First-principles data

Crystal & Space group & System & Theory & Remark & Result & lab value \\
\hline
Al2AsPO8 & #16 & -2.4% biaxial strain in the (100) plane & optB88-vdW & doubtful & harmonic mean of the directional hole effective masses 4.445 m0 & - \\
LiScTe2 & R-3m & - & PW91 & - & harmonic mean of the directional hole effective masses 0.272 m0 & - \\
beta-Ge3N4 & P63/m & +3.6% uniaxial strain along [1-100] & PBEsol & doubtful & harmonic mean of the directional hole effective masses 4.591 m0; ΔE vs. the undeformed cell 10.35 meV per atom & - \\
BaCdAsF & #129 & - & LDA & - & harmonic mean of the directional hole effective masses 0.333 m0 & - \\
Ga5AlP4As2 & Cm & - & r2SCAN & - & harmonic mean of the directional hole effective masses 0.222 m0 & - \\
CdZn2S3 & #156 & -1.2% uniaxial strain along [1-100] & TPSS & - & harmonic mean of the directional hole effective masses 0.537 m0; ΔE vs. the undeformed cell 1.248 meV per atom; uniaxial stress σ (positive in tension) -0.815 GPa & - \\
Cs3ZnCl5 & #140 & - & PBE & doubtful & harmonic mean of the directional hole effective masses 2.277 m0 & - \\
LiInS2 & Pmmm & - & PBE & - & harmonic mean of the directional hole effective masses 0.543 m0 & - \\
8H-ZnS & - & - & PBE & - & harmonic mean of the directional hole effective masses 0.396 m0 & ZnS (phase not stated): hole mass = 0.57 m_e (weighted average) \\
chalcopyrite ZnGeP2 & - & +1.5% uniaxial strain along [001], other dimensions held & r2SCAN+D3(BJ) & - & harmonic mean of the directional hole effective masses 0.209 m0 & unstrained ZnGeP2 (chalcopyrite, I-42d): hole mass = 0.5 m_e \\
tungstenite (WS2) & #194 & - & rVV10 & doubtful & harmonic mean of the directional hole effective masses 0.686 m0 & WS2 (single-layer 2H, P63/mmc): hole mass = 0.45 m_e (monolayer, doped, 85 K, ARPES) \\
PbCdSSe & #160 & - & LDA (VWN) & - & harmonic mean of the directional hole effective masses 0.417 m0 & - \\
Al2InGaO6 & R3 & +1.6% uniaxial strain along [11-20] & GLLB-SC & doubtful & harmonic mean of the directional hole effective masses 2.120 m0 & - \\
Zn2InAl3O8 & #8 & +2% uniaxial strain along [100] & PBE & doubtful & harmonic mean of the directional hole effective masses 1.960 m0 & - \\
monoclinic HfO2 & #14 & +2% biaxial strain in the (001) plane, other dimensions held & PBE & - & harmonic mean of the directional hole effective masses 2.323 m0; direction-averaged in-plane stress σip (positive for tension) 9.457 GPa & - \\
GaAl2N2P & #4 & - & vdW-DF-cx & doubtful & harmonic mean of the directional hole effective masses 0.489 m0 & - \\
As2SeS2 & - & free-standing 2D crystal & RPBE & - & harmonic mean of the directional hole effective masses 0.899 m0 & - \\
CdPbTe2 & #156 & - & WC & - & harmonic mean of the directional hole effective masses 0.771 m0 & - \\
BaSrZr2O6 & #38 & +1% uniaxial strain along [001] & PBEsol & doubtful & harmonic mean of the directional hole effective masses 1.353 m0 & - \\
Sr2TiN2F2 & #139 & - & PBE & doubtful: the gap is so narrow that the bands may be inverted & harmonic mean of the directional hole effective masses 0.880 m0 & - \\
Ga2Ge2O7 & #227 & - & PBE & - & harmonic mean of the directional hole effective masses 1.596 m0; G_Hill 49.31 GPa; Hill Young's modulus EH 136.6 GPa; C11 422.7 GPa; C12 85.81 GPa & - \\
SrPbAl4Te8 & P422 & - & PBEsol & - & harmonic mean of the directional hole effective masses 0.582 m0 & - \\
Si5GeN8 & Pm & +3% biaxial strain in the (001) plane, other dimensions held & PBE & - & harmonic mean of the directional hole effective masses 1.089 m0; ΔE vs. the undeformed cell 30.53 meV per atom; direction-averaged in-plane stress σip (positive for tension) 14.18 GPa & - \\
YGaN2 & #156 & - & PBEsol & doubtful & harmonic mean of the directional hole effective masses 2.639 m0 & - \\